* hexagonal ErGaO3: r2SCAN ρ_calc 7.90 g/cm³, energy above the convex hull of competing phases 22 meV atom⁻¹
* orthorhombic K4BaU3O12 [Fmm2]: HSE06 calculated Eg^dir 3.99 eV, calculated band gap including spin-orbit coupling 3.17 eV
* rhombohedral ZnSi8S [R3m]: r2SCAN net magnetization 0.00 μB/atom
* orthorhombic Cs2CdSn [Cmcm]: r²SCAN+rVV10 shear modulus μ 5 GPa, modulus of elasticity in tension 14 GPa
* rhombohedral HfW6O12 [R-3]: r2SCAN bulk modulus K 122 GPa
* rhombohedral AlGeSe [R-3m]: r²SCAN+rVV10 shear modulus μ 23 GPa, modulus of elasticity in tension 58 GPa
* TlCuHfTe3 [Pnma]: r²SCAN+rVV10 calculated energy band gap 0.35 eV
* monoclinic WSi4As2P4 [P21/m]: rev-vdW-DF2 enthalpy of formation -0.13 eV/atom
* hexagonal ScTa3S6 [P6322]: HSE06 V/N 18.6 A^3/atom
* DyNiCuSi2 [I-4m2]: r2SCAN resistivity ρ at 300 K 10.9 μΩ·cm
* Ni3Hf7S14 [P-3], temperature: 300, bands: hse06: Boltzmann transport with scattering in proportion to the density of states (r²SCAN's bands fitted to HSE06's, with spin-orbit coupling) undoped Seebeck coefficient at 300 K (scattering rate proportional to the DOS) -499 μV/K
* orthorhombic CsInSb4 [Pnma], temperature: 300: derived from AMSET without the carriers' screening of phonons (r²SCAN's bands fitted to HSE06's, with spin-orbit coupling), and from the phonons' Boltzmann equation (r²SCAN) peak n-type ZT at 300 K with the calculated lattice thermal conductivity 0.18
* tetragonal LiCdIn2(1 1 1) [P4/mmm]: r2SCAN surface energy 0.47 J/m2
* La3Pd7Au2 [P4/mmm], spin-orbit: if heavy: Ziman's formula (on r²SCAN's electron-phonon coupling, with PBEsol's spin-orbit correction) temperature coefficient of the phonon-limited resistivity at 300 K (r2SCAN, with any spin-orbit correction) 0.346 % per K
* orthorhombic KCuThS3 [Cmcm]: HSE06 calculated energy band gap 2.96 eV [measured: optical gap = 2.95 eV (at an unstated temperature, by optical spectroscopy)]
* CsGaBr4 [Pna21], (110) surface: r2SCAN surface energy 0.08 J/m2